{"compound": "K2PbCd2Te4", "space_group": "C2/m", "method": "HSE06", "formation energy [eV per atom]": -0.77}
{"compound": "Pd₃Cu₃Au₂", "space_group": "Cmmm, no. 65", "system": "-1% biaxial strain in the (001) plane", "method": "SevenNet-l3i5 (machine-learned potential)", "volume [Å3/atom]": 14.7}
{"compound": "chalcopyrite AgAlSe₂", "space_group": "I4̄2d, no. 122", "system": "+1% uniaxial strain along [001], other dimensions held", "method": "r2SCAN", "median ħω of optical transitions [eV]": 5.817, "elastic strain energy [meV per atom]": 0.504, "uniaxial stress (+ tensile, − compressive) [GPa]": 0.692}
{"compound": "Al₂B₆N₅P₃", "space_group": "P3m1, no. 156", "system": "-1% uniaxial strain along [1-100]", "method": "PBEsol", "calculated band gap [eV]": 0.00}
{"compound": "InAl₂P₃", "space_group": "C2/m, no. 12", "method": "HSE06", "calculated smallest direct gap [eV]": 1.323}
{"compound": "C₆H₁₄N₂", "space_group": "P2₁/c, no. 14", "system": "+2.25% biaxial strain in the (001) plane", "method": "HSE06+D3", "cell length a [Å]": 5.858, "lattice parameter b [Å]": 11.04, "lattice parameter c [Å]": 5.374, "ρ [g/cm³]": 1.104, "mean nearest-neighbour (NN) spacing [Å]": 1.128, "shortest C nearest-neighbour distance [Å]": 1.091}
{"compound": "Sc6Ru3Pd2", "space_group": "Immm", "method": "HSE06", "Debye temperature from elastic constants [K]": 331.4}
{"compound": "cubic LaFeO₃", "space_group": "Pm3̄m, no. 221", "measured": "LaFeO3 (Pnma): formation enthalpy = -1351 kJ/mol (compiled experimental thermochemistry)", "method": "LAK", "formation energy [eV per atom]": -2.80}
{"compound": "RuCu₄Al₅", "space_group": "C2/m, no. 12", "method": "HISS", "volume [Å3/atom]": 14.1}
{"compound": "CuBiO₂", "space_group": "Pma2, no. 28", "method": "LDA", "remark": "without LO-TO splitting", "highest optical phonon frequency at Γ [cm⁻¹]": 534}
{"compound": "BaTa₂S₆", "space_group": "C2/m, no. 12", "system": "+1% biaxial strain in the (100) plane", "method": "r2SCANh", "calculated band gap [eV]": 2.03}
{"compound": "1T-TaTe₂", "space_group": "P3̄m1, no. 164", "method": "r2SCAN+rVV10", "formation energy [eV per atom]": -0.38}
{"compound": "K₂CdSiTe₄", "space_group": "Fmm2, no. 42", "system": "+0.75% biaxial strain in the (010) plane", "method": "PBEsol", "conduction-band effective mass [m₀]": 0.45}
{"compound": "IrN", "space_group": "F4̄3m, no. 216", "method": "PBEsol", "volume [Å3/atom]": 12.1}
{"compound": "YGa₂", "space_group": "I4₁/amd, no. 141", "measured": "YGa2 (P6/mmm): volume = 21.10 Å³/atom (diffraction)", "method": "PET-OMat-S (machine-learned potential)", "volume [Å3/atom]": 21.3}
{"compound": "ordered YFe₄Si₀.₅Ge₀.₅", "space_group": "Immm, no. 71", "method": "MVS", "calculated band gap [eV]": 0.00}